Computed values

Experiment gives ScAlO3 (Pnma) at ambient pressure a volume of 9.30 Å³/atom (283 K, diffraction).
Q: What does r²SCAN give for ScAlO3 (C2/c) (at 8 GPa)?
A: The average volume per atom is 9.1 Å^3/atom.

Task: estimate the PET-OMat-S (machine-learned potential) result for half-Heusler TiCoAs (F4̄3m, no. 216) (under 5 GPa).
Answer: average volume per atom 14.3 Å^3/atom

Task: estimate the LDA result for SnSi5 (P3m1) (-2.4% biaxial strain in the (0001) plane).
Answer: average volume per atom 20.8 Å^3/atom

Q: What does GFN1-xTB (tight binding) give for ZrTi₅N₆ (C2/m, no. 12) (ε_[100] = +2.4%, uniaxial)?
A: The average volume per atom is 9.4 Å^3/atom.

Task: estimate the MACE-MPA-0 (machine-learned potential) result for HfZr₃O₈ (P4̄m2, no. 115).
Answer: average volume per atom 11.6 Å^3/atom

Task: estimate the r²SCAN result for WRu₂ (P3̄m1, no. 164).
Answer: average volume per atom 14.6 Å^3/atom

Q: What does GGA-PBE give for In₃NAs₂ (P3m1, no. 156)?
A: The average volume per atom is 24.8 Å^3/atom.

Measurements on unstrained LaRu3Si2 (P63/m) find a volume of 16.55 Å³/atom (diffraction).
Q: What does PET-MAD-S 1.6 (machine-learned potential) give for LaRu₃Si₂ (P6/mmm, no. 191) (+4.5% equibiaxial strain in (0001))?
A: The average volume per atom is 16.6 Å^3/atom.

Measurements on RuP2 (Pnnm) find a volume of 14.42 Å³/atom (diffraction).
Task: estimate the AM05 result for marcasite-type RuP₂.
Answer: average volume per atom 14.2 Å^3/atom

Q: What does rigid-ion Morse (force field) give for MgZnO2 (P3m1) (+2% biaxial strain in the (0001) plane)?
A: The average volume per atom is 11.9 Å^3/atom.

When LaC2 (I4/mmm) at ambient pressure is measured, the volume is 16.95 Å³/atom (diffraction).
Task: estimate the GGA-PBE result for tetragonal LaC₂ (under 2 GPa).
Answer: average volume per atom 16.7 Å^3/atom

Task: estimate the SevenNet-l3i5 (machine-learned potential) result for InAlS₃ (P6₃/mmc, no. 194) (ε_[112̄0] = +1%, uniaxial).
Answer: average volume per atom 21.3 Å^3/atom

When KBiO2 (C2/c) is measured, the volume is 18.92 Å³/atom (diffraction).
Q: What does r²SCAN give for KBiO₂ (R3̄m, no. 166)?
A: The average volume per atom is 17.4 Å^3/atom.

Task: estimate the rev-vdW-DF2 result for WCrTe₄ (P6̄m2, no. 187) (-1.2% equibiaxial strain in (0001)).
Answer: average volume per atom 25.1 Å^3/atom

Task: estimate the PET-OMAD-S (machine-learned potential) result for Ga₅P₃As₂ (I4̄m2, no. 119).
Answer: average volume per atom 21.1 Å^3/atom

Task: estimate the r²SCAN result for HfTi₄C₂N₃ (R3m, no. 160) (-0.5% equibiaxial strain in (0001)).
Answer: average volume per atom 10.2 Å^3/atom

Task: estimate the MACE-MPA-0 (machine-learned potential) result for FeNi₂ (Fmmm, no. 69).
Answer: average volume per atom 11.3 Å^3/atom

Q: What does GGA-PBEsol give for PdGeO₂ (R3̄m, no. 166) (-1.2% equibiaxial strain in (0001))?
A: The average volume per atom is 11.9 Å^3/atom.

Task: estimate the rev-vdW-DF2 result for VSn₂S₆ (P3̄m1, no. 164) (under 3 GPa).
Answer: average volume per atom 19.7 Å^3/atom

Measurements on AlN (P63mc) find a volume of 10.43 Å³/atom (diffraction).
Q: What does MACE-MPA-0 (machine-learned potential) give for wurtzite AlN (P6₃mc, no. 186)?
A: The average volume per atom is 10.7 Å^3/atom.

Measurements on InAs (F-43m) find a volume of 27.79 Å³/atom (diffraction).
Q: What does revPBE give for wurtzite InAs (P6₃mc, no. 186)?
A: The average volume per atom is 30.1 Å^3/atom.

Measurements on LiCl (Fm-3m) find a volume of 17.00 Å³/atom (diffraction).
Q: What does LDA give for rock-salt LiCl (Fm3̄m, no. 225)?
A: The average volume per atom is 15.3 Å^3/atom.

Experimentally, unstrained Ga (Cmce) has a volume of 19.47 Å³/atom (diffraction).
Task: estimate the LDA result for Ga-I (ε_[010] = +1%, uniaxial).
Answer: average volume per atom 18.8 Å^3/atom

Q: What does SevenNet-l3i5 (machine-learned potential) give for Ba₃TiSn₂O₉ (P3̄m1, no. 164)?
A: The average volume per atom is 14.1 Å^3/atom.

Task: estimate the GGA-PBEsol result for Al₃In (I4/mmm, no. 139).
Answer: average volume per atom 18.6 Å^3/atom

Experiment gives unstrained CuSe (P63/mmc) a volume of 19.31 Å³/atom (diffraction).
Task: estimate the PET-OMat-S (machine-learned potential) result for klockmannite CuSe (P6₃/mmc, no. 194) (+1.6% equibiaxial strain in (0001)).
Answer: average volume per atom 20.9 Å^3/atom

Task: estimate the GGA-PBEsol result for PtPdNi₂Ge₄ (Pm, no. 6) (-1% equibiaxial strain in (001)).
Answer: average volume per atom 14.5 Å^3/atom

In the lab, unstrained TiO2 (I41/amd) shows a volume of 12.01 Å³/atom (diffraction).
Task: estimate the GFN1-xTB (tight binding) result for anatase TiO2 (I41/amd) (+1.5% biaxial strain in the (001) plane).
Answer: average volume per atom 10.3 Å^3/atom

As measured, LaAl2Ge2 (P-3m1) has a volume of 22.43 Å³/atom (diffraction).
Q: What does PBE+D3(BJ) give for LaAl₂Ge₂ (P3̄m1, no. 164)?
A: The average volume per atom is 22.2 Å^3/atom.

Q: What does r²SCAN give for GeSiO4 (Cc)?
A: The average volume per atom is 14.7 Å^3/atom.

Q: What does MACE-MPA-0 (machine-learned potential) give for Ca₂FeSbO₆ (P2₁/m, no. 11) (+1.5% equibiaxial strain in (100)) (remark: not the ground state)?
A: The average volume per atom is 12.3 Å^3/atom.

In experiments on TaC (Fm-3m), the volume is 11.04 Å³/atom (diffraction).
Q: What does rev-vdW-DF2 give for zinc-blende TaC?
A: The average volume per atom is 13.9 Å^3/atom.